DFT results

Compound, Space group, Case, Method, Remark, Electronic contribution to the dielectric constant, measured
Ge1 Li2 O3, "Cmc2₁, #36", -, r2SCAN+D3, -, 2.87, -
Na2 O7 W2, "Cmce, #64", at the r2SCAN+rVV10 geometry, r2SCAN meta-GGA, -, 3.14, -
cubic BaF2, Fm-3m, -, PBE+D3, -, 2.36, electronic permittivity = 2.16
rock-salt NaI, -, -, HSE06+D3, -, 3.31, electronic permittivity = 2.91 (NaCl type)
trirutile-type NiTa₂O₆, -, r2SCAN-D4 optimized structure, HSE06 hybrid DFT, on the structure from r²SCAN+D4, 4.83, -
rock-salt MgS, "Fm-3m, #225", r2SCAN-D4 optimized structure, r2SCAN meta-GGA, -, 4.90, electronic permittivity = 5.11 (rock-salt)
rhombohedral KIO₃, -, -, r2SCANh, -, 3.21, -
chalcopyrite-type ZnGeP₂, -, -, DFT (PBE), -, 12.3, electronic permittivity = 10.07 (chalcopyrite)
spinel ZnCr₂O₄, -, r2SCAN+U relaxed structure, r2SCAN+U with independent particles and r2SCAN+U's gap, -, 4.86, -
Cs2 O12 Te1 W3, "P6₃, #173", -, revPBE+D3, -, 4.33, -
ordered scheelite-type Bi₃FeMo₂O₁₂, -, -, B3LYP, -, 4.91, -
anglesite (PbSO₄), "Pnma, #62", -, r2SCANh, -, 3.40, -
Ba1 Cu1 Gd2 O5, "Pnma, #62", -, revPBE+D3, -, 6.71, -
double perovskite Ba₂MgWO₆, -, -, r2SCAN+D3, -, 4.24, -
Ba1 Gd2 O5 Zn1, "Pnma, #62", -, BLYP, -, 4.67, -
CdCl2-type NiI₂, -, -, PBEsol+U, on the crystal relaxed again in that, 5.77, -
Mg4 Nb2 O9, "P-3c1, #165", -, r2SCANh, -, 3.66, -
Ba1 Er2 O5 Zn1, "Pnma, #62", -, HSE06+D3, -, 3.98, -
Ba9 O30 Sr1 Ti10, "P4, #75", -, r2SCAN0, -, 4.74, -
eulytine (Bi₄Si₃O₁₂), -, -, r2SCAN0, -, 3.57, -
YAlO3, Pnma, -, DFT-LDA, -, 4.13, "electronic permittivity = 3.625 (orthorhombic distorted perovskite (Pbnm), single crystal, along b, 300 K, spectroscopic ellipsometry)"
TlTiO(PO4), Pna21, -, r2SCAN0, -, 3.78, -
CdCl2-type NiCl2, R-3m, on the r2SCAN+U+rVV10 structure, DFT (PBEsol), on the structure from r²SCAN+U+rVV10, 5.65, -
perovskite KZnF3, Pm-3m, -, PBE+D3, -, 2.38, "electronic permittivity = 2.17 (single crystal, infrared reflectivity at room temperature)"